Ba2Eu3Cu2Mn2O12 (I4/mmm): calculated and measured properties

Volume
- calculated, r²SCAN+U: 12.62 Å³/atom
- lab: 12.66 Å³/atom (diffraction)